Simulation summary

DFT-r2SCAN predicts that cubic Ti3CrC (Pm-3m, cubic) has a volume per atom of 15 Å3/atom.
r²SCAN+rVV10 predicts that Mo3Bi (I4/mmm) has a volume per atom of 20 Å3/atom.
DFT-r2SCAN predicts that TiTc3O12 (Im-3m) has a volume per atom of 13 Å3/atom.
DFT-r2SCAN gives Ba2Sb2Te5 (Pbam) a volume per atom of 37 Å3/atom.
r²SCAN+U predicts that monoclinic Li5Fe3O8 (C2/m, monoclinic) has a volume per atom of 9 Å3/atom.
DFT-r2SCAN gives Cu3O2(BO3) (P21/c) a volume per atom of 10 Å3/atom.
r²SCAN+rVV10 predicts that orthorhombic NiCo3S4 (Pmn21, orthorhombic) has a volume per atom of 17 Å3/atom.
r²SCAN+rVV10 predicts that monoclinic BiIn3Te6 (P21/m, monoclinic) has a volume per atom of 37 Å3/atom.
r²SCAN+U predicts that triclinic YCoMnO5 (P-1, triclinic) has a volume per atom of 12 Å3/atom.
In the lab, CuFeSe2 (P-42c) shows a volume of 21.12 Å³/atom (diffraction). DFT-r2SCAN predicts that chalcopyrite copper iron diselenide has a volume per atom of 21 Å3/atom.
DFT-r2SCAN gives tetragonal Fe4CuAl8 (I4/mmm, tetragonal) (ISPIN = 1) a volume per atom of 12 Å3/atom.
DFT-r2SCAN gives orthorhombic ordered Ga0.5Al1.5O3 (Pna21, orthorhombic) (ISPIN = 1) a volume per atom of 9 Å3/atom.
DFT-r2SCAN gives CaRuGe2 (Cmcm) (no spin) a volume per atom of 20 Å3/atom.
r²SCAN+rVV10 predicts that hexagonal NdPd2Sn (P63/mcm, hexagonal) (ISPIN = 1) has a volume per atom of 21 Å3/atom.
DFT-r2SCAN gives rhombohedral RbKO (R-3m, rhombohedral) a volume per atom of 24 Å3/atom.
DFT-r2SCAN gives Al3Si (Pmma) a volume per atom of 17 Å3/atom.
Experimentally, CaV3O7 (Pnma) has a volume of 13.00 Å³/atom (212 K, diffraction). r²SCAN+U gives cavoite (CaV3O7) a volume per atom of 13 Å3/atom.
DFT-r2SCAN predicts that orthorhombic CaY2HfSe6 (Imma, orthorhombic) has a volume per atom of 28 Å3/atom.
As measured, CdTe (F-43m) has a volume of 34.01 Å³/atom (diffraction). r²SCAN+rVV10 predicts that cubic cadmium(II) telluride has a volume per atom of 35 Å3/atom.
r²SCAN+rVV10 predicts that CuGaP (Imm2) has a volume per atom of 17 Å3/atom.
r²SCAN+rVV10 predicts that monoclinic GaSiAsO5 (C2/c, monoclinic) has a volume per atom of 13 Å3/atom.
r²SCAN+U predicts that trigonal NiGeWO6 (P321, trigonal) has a volume per atom of 10 Å3/atom.
DFT-HSE06 predicts that triclinic Te15O32F24 (P1, triclinic) has a volume per atom of 15 Å3/atom.
DFT-r2SCAN gives triclinic Cu15O12(AsO4)2 (P-1, triclinic) a volume per atom of 10 Å3/atom.